DFT results

## rocksalt HfN, (001) slab, thickness t = 9.0 Å
PBEsol results
electron work function: 2.26 eV
measured: HfN (Fm-3m): work function 3.7 eV

## D023 ZrAl₃ [I4/mmm, no. 139], (100) slab, thickness t = 10.0 Å
PBE results
electron work function: 4.26 eV
measured: ZrAl3 (phase not stated): work function 3.31 eV (1400 K, approximate)

## ZrCuSiAs [P4/nmm], (100) surface, 7.3 Å film
PBE results
electron work function: 4.51 eV

## α-MoB₂ [P6/mmm, no. 191], (112̄0) slab, thickness t = 7.5 Å
r2SCAN results
electron work function: 5.25 eV

## Ag₃Sn, thin (100)-oriented layer, ~7 Å thick, outermost Ag replaced by Pd
WC results
electron work function: 4.60 eV

## tetragonal YNi₂Si₂ [I4/mmm, no. 139], (100) slab, thickness t = 4.0 Å
PBE results
electron work function: 4.27 eV

## orthorhombic NiSi [Pnma, no. 62], (001) slab, thickness t = 5.6 Å
AM05 results
electron work function: 4.12 eV
measured: NiSi (Pnma): work function 4.7 eV

## hcp Zn, (0001) slab, thickness t = 21.6 Å
PBE results
electron work function: 4.13 eV
measured: work function 4.4 eV (single crystal, (0001) face, photoemission)